Q: What does DFT-PBEsol give for a neutral silicon-on-carbon antisite in TaSiCSn in Pmm2 (32-atom cell)?
A: The density of electronic states g(E) within roughly 0.4 eV on either side of the Fermi level is 0.363 states/eV per atom.

Task: estimate the PBE+D3(BJ) result for a 2D sheet of ordered Zr0.5Ti0.5Se2 in P2/m (4 layers).
Answer: cleavage energy 0.55 J m-2

Task: estimate the DFT (LDA) result for a neutral interstitial lithium atom in 2H-tin disulfide in P-3m1 (27-atom cell, S-rich) (remark: doubtful: it includes the strain energy of another functional's geometry).
Answer: formation energy E_f -1.86 eV

Task: estimate the DFT-PBE result for half-Heusler ScPdSb.
Answer: calculated energy band gap 0.28 eV
Experimentally, it has a band gap of 0.23 eV.

Task: estimate the PET-OMAD-S (machine-learned potential) result for LiBaB3S6 in Cc.
Answer: volume 21.8 Å3/atom
In the lab, it shows a volume of 22.00 Å³/atom (diffraction).

Q: What does DFT-PBEsol give for AgAu11In2Sn2 in I4/mmm?
A: The volume is 18.2 Å3/atom.

Task: estimate the MEAM (force field) result for cobalt in Fm-3m.
Answer: Voigt–Reuss–Hill shear modulus 88.35 GPa, isotropic Young's modulus in the Voigt–Reuss–Hill (VRH) scheme 230.2 GPa, c11 279.4 GPa, c12 152.3 GPa, c44 110.2 GPa and Poisson's ratio (Hill) 0.303
When it is measured, the Young's modulus is 199.7 GPa (β (fcc), 298 K), the C11 is 225 GPa (298 K), the C12 is 160 GPa (298 K), the C44 is 92 GPa (298 K) and the Poisson's ratio is 0.337 (β (fcc), 298 K). When Co (P63/mmc) is measured, the shear modulus is 80 GPa (298 K).

Task: estimate the PBE+D3(BJ) result for the (100) face of ordered Sn0.5Si0.5O2 in P-42_1m (9.1 Å film).
Answer: electron affinity χ 5.54 eV

Task: estimate the DFT (LDA) result for TaNb3As4P4 in Cm (remark: doubtful: it includes the strain energy of another functional's geometry).
Answer: E_form -0.67 eV atom⁻¹

Task: estimate the DFT (LDA) result for zinc thiogallate in R-3m.
Answer: me* 0.17 m0

Q: What does DFT (r2SCAN) give for the (010) face of ordered In0.75Ga0.25N in Cm (5.2 Å film)?
A: The VBM depth below vacuum is 5.41 eV.

Task: estimate the DFT-PBE result for the neutral zirconium vacancy in zirconium nitride in I4/mmm (under -3% of biaxial strain in the (001) plane, 32-atom cell).
Answer: density of electronic states g(E) within roughly 0.4 eV on either side of the Fermi level 0.311 states/eV per atom

Q: What does PET-OMAD-S (machine-learned potential) give for wurtzite gallium arsenide in P6_3mc?
A: The volume is 22.7 Å3/atom.
As measured, GaAs (F-43m) has a volume of 22.59 Å³/atom (diffraction).

Task: estimate the DFT-PBE result for a sheet of Ge2SSe.
Answer: calculated width of the largest electronic gap close to EF 1.444 eV and calculated energy of the lowest unoccupied state relative to the highest occupied state 1.444 eV

Q: What does DFT-PBEsol give for a neutral titanium-on-zirconium antisite in ZrTiGe2O8 in Immm (48-atom cell, from the pure elements)?
A: The formation energy E_f is 0.62 eV.

Q: What does DFT (r2SCAN) give for the (11-20) surface of HgSnCO in R3m (7.2 Å film) (remark: doubtful: it includes the strain energy of another functional's geometry)?
A: The surface energy γ is 1.11 J m-2.

Task: estimate the DFT-PBEsol result for ordered Hf0.25Zr0.75O2 in P1 (remark: doubtful).
Answer: directionally averaged hole effective mass (harmonic mean) 2.646 m0

Q: What does DFT-PBEsol give for Mn substituting for Co in CoNi3Si4 in R3 (1 in 4)?
A: The density of electronic states g(E) within roughly 0.4 eV on either side of the Fermi level is 0.324 states/eV per atom.

Task: estimate the PET-OMAD-S+D3(BJ) (machine-learned potential) result for a 2D sheet of Sb2Se2Te in R3m (1 layer).
Answer: E_form -0.09 eV atom⁻¹

Task: estimate the PET-MAD-S 1.6 (machine-learned potential) result for the (10-10) face of WZ indium phosphide (10.9 Å film).
Answer: surface energy γ 0.63 J m-2
When InP (F-43m) is measured, the surface energy is 0.86 J/m² (single crystal, (110) face, indentation bend fracture).

Task: estimate the DFT-PBEsol result for the neutral indium vacancy in InGa2As3 in Cm (under +0.8% of biaxial strain in the (10-10) plane ({211} on the underlying cubic axes), 24-atom cell, from the pure elements).
Answer: formation energy E_f 2.68 eV

Task: estimate the DFT-PBE result for the (001) surface of YNbO4 in P2/c (10.5 Å film) (remark: doubtful: it includes the strain energy of another functional's geometry).
Answer: surface energy γ 0.84 J m-2

Q: What does PBE+D3(BJ) give for a 2D sheet of AuAlSe2 in Pmn2_1 (1 layer)?
A: The cleavage energy is 0.41 J m-2.

Task: estimate the DFT-PBE result for a neutral interstitial hydrogen atom in AlBAsSb in R3m (28-atom cell, from the pure elements).
Answer: formation energy E_f 0.83 eV

Task: estimate the DFT-PBE result for RbK3Se2Br12 in P-4m2 (remark: doubtful: the cell and its end members may not have kept one structure).
Answer: enthalpy of mixing ΔH_mix from the Fm-3m end members K2SeBr6 and Rb2SeBr6 0.261 meV/atom

Q: What does DFT-PBEsol give for a 2D sheet of TaMoSe4 in Cm (2 layers)?
A: The Fermi-level density of states is 0.590 states/eV per atom.

Q: What does DFT-PBEsol give for Sn4S6TeSe in R3m?
A: The Voigt–Reuss–Hill shear modulus is 23.19 GPa, the isotropic Young's modulus in the Voigt–Reuss–Hill (VRH) scheme is 57.98 GPa, the Γ-point frequency of the computational cell's topmost phonon branch is 298.9 cm^-1 and the enthalpy of mixing ΔH_mix from the R-3m end members Sn2S3Se and Sn2S3Te is 3.183 meV/atom.

Task: estimate the DFT-PBEsol result for a neutral carbon-on-germanium antisite (site 2 of 2) in PbGeC2 in P3m1 (32-atom cell).
Answer: calculated energy of the lowest unoccupied state relative to the highest occupied state 0.000 eV

Task: estimate the DFT (r2SCAN) result for a 2D sheet of CdH2O2.
Answer: a 3.520 Å and geometric thickness (center to center of the outermost atoms) 4.138 Å

Q: What does hybrid DFT (HSE06) give for Pb2AlNbO6 in P4/mmm?
A: The calculated width of the largest electronic gap close to EF is 1.762 eV and the calculated energy of the lowest unoccupied state relative to the highest occupied state is 1.762 eV.

Task: estimate the EAM (force field) result for Fe2CoAu in Pmmm.
Answer: volume 12.8 Å3/atom

Q: What does DFT-PBEsol give for a neutral N vacancy (site 1 of 2) in Ta2N in P-31m (27-atom cell, Ta-rich)?
A: The formation energy E_f is 0.36 eV.